Li2Ag4As2TeS7 (Pm) was studied in DFT (r2SCAN), where its volume equals 22.9 Å³ per atom.
cobalt(II) niobate (P42/mnm) was studied in r2SCAN+U, where its volume equals 11.5 Å³ per atom. As measured, CoNb2O6 (Pbcn) has a volume of 11.32 Å³/atom (diffraction).
HgWS2 (P-3m1) was studied in r2SCAN+rVV10, where its volume equals 19.8 Å³ per atom.
NaBaP (P-62m) was studied in r2SCAN+rVV10, where its volume equals 28.1 Å³ per atom. Experimentally, NaBaP (P-62m) has a volume of 28.37 Å³/atom (diffraction).